1. Hg1 P1 Sb1 in R3m: rev-vdW-DF2 volume 28.0 A^3/atom
2. Mn1 S6 Ti2 in P-3m1: HSE06 with independent particles ε∞ (HSE06-IPA) 11.20, HSE06 absorption coefficient at 193 nm 118.84 per μm
3. Ba3Y4O9 in R3: HSE06 computed bandgap energy 5.18 eV [measured: band gap 5.59 eV (powder, diffuse reflectance)]
4. LiTbSe2 in R-3m: r2SCAN formation energy -1.96 eV per atom
5. Al5 Si1 in P4/mmm, spin-orbit: if heavy: r2SCAN with the coupling to phonons Sommerfeld coefficient γ (r2SCAN, SOC-corrected where applicable) 9.00 mJ/(mol K²)
6. kesterite Cu2ZnSnS4: r2SCAN Debye sound velocity 2.92 km/s, maximum sound velocity over all directions 5.46 km/s, minimum sound velocity over all directions 2.04 km/s, acoustic impedance Z (polycrystal) 23.5 MRayl, amorphous limit of the lattice thermal conductivity at 300 K from the Cahill model 0.72 W/m-K
7. Cu2HgSiS4 in I-42m: r2SCAN+rVV10 r2SCAN phonon thermal conductivity in the a direction at 300 K from Boltzmann transport theory 1.86 W/m-K, BTE-calculated b-direction phonon thermal conductivity κph at 300 K in r2SCAN 1.86 W/m-K, c-axis lattice thermal conductivity at 300 K from the Boltzmann transport equation with r2SCAN 0.94 W/m-K, MFP below which phonons contribute 50% of κ_lat at 300 K (r²SCAN, BTE) 43.8 nm, directionally averaged lattice thermal conductivity κl at 300 K for a monoisotopic composition (Peierls–Boltzmann equation, r2SCAN) 1.56 W/m-K, proportion of heat-carrying phonon scattering due to four-phonon interactions in an r2SCAN BTE calculation at 300 K 31.4 %
8. O1 V1 in Pmmn: harmonic phonons in HSE06 (as a correction to r2SCAN's, with PBEsol+U's Born charges) HSE06 mean phonon frequency ⟨ω⟩ 350 cm^-1, HSE06 zero-point energy 65.1 meV/atom, lowest phonon frequency at cell-doubling wavevectors (HSE06, negative if imaginary) 137 cm^-1, HSE06 maximum phonon frequency ω_max 621 cm^-1, rms vibrational amplitude of vanadium along a single axis at 0 K with the HSE06 hybrid functional 0.038 Å, HSE06 mean force constant of V 227 N/m
9. Ag2In2TeS3 in C2, wavelength: 940, thickness: 600, diameter: 5, bias: 1.2, gap: G0W0, bands: hse06: G0W0@r2SCAN, with r2SCAN's spin-orbit correction computed band gap energy Eg of the photodiode material 1.33 eV
10. Mg2 S3 Zn1 in Cmc21, temperature: 300, grain: 20: Boltzmann equation in the hybrid HSE06 average lattice thermal conductivity at 300 K from the Boltzmann transport equation (HSE06) 14.14 W/m-K, smallest eigenvalue of κ_lat (HSE06, phonon BTE, T = 300 K) 12.89 W/m-K, κL anisotropy (max/min) at 300 K from the HSE06 phonon BTE 1.23, mean relative phonon linewidth at 300 K (BTE, HSE06) 0.88 %, κC/(κP + κC) at 300 K (phonon BTE, HSE06) 1.20 %, κl,avg (HSE06, T = 300 K, grain size 20 nm) 3.71 W/m-K
11. Sr3P14 in P21/c: perturbation theory (r2SCAN) ε∞ (AMSET input) 7.1
12. AlMoO3 in C2/c, (310) surface: r2SCAN+U surface energy per unit area 1.50 J m-2
13. LiSrSb in Pnma: HSE06 computed bandgap energy 1.21 eV
14. S2 Sc4 Si1 in Cmc21: r2SCAN with the coupling to phonons Sommerfeld coefficient γ (r2SCAN, SOC-corrected where applicable) 14.90 mJ/(mol K²)
15. Hf3 Si2(201) surface in P4/mbm: r2SCAN work function Φ 4.21 eV
16. As1 Cd1 Ge1 P1 Sn1(03-1) surface in P1: r2SCAN surface energy per unit area 0.69 J m-2
17. Fe2SiO4 in Pnma: Boltzmann equation in r2SCAN+U wave-like tunneling fraction of the lattice thermal conductivity at 300 K from the Boltzmann transport equation with r2SCAN+U 14.09 %, mean relative phonon linewidth at 300 K (BTE, r2SCAN+U) 3.17 %
18. Ag2 Cd1 Ge1 Te4 in Pc: HSE06 computed smallest direct gap 0.97 eV, volumetric mass density 5.82 g cm⁻³, energy relative to competing phases -11 meV/atom
19. Sr4Mn3O10 in Cmce, (010) surface: r2SCAN+U surface energy per unit area 0.88 J m-2
20. wurtzite-derived Zn3MoN4: G0W0 with spin-orbit coupling computed bandgap energy 3.33 eV
21. Ga2 Mg1 N4 Si1 in Pmn21: r2SCAN+rVV10 bulk modulus 196 GPa
22. S1 Si1 in Pnma: HSE06 computed bandgap energy 0.00 eV
23. Ca2 Mn3 O8 in C2/m: r2SCAN+U volumetric mass density 4.13 g cm⁻³, energy relative to competing phases -53 meV/atom
24. VBO4 in I-4: r2SCAN shear modulus 24 GPa, Young modulus 52 GPa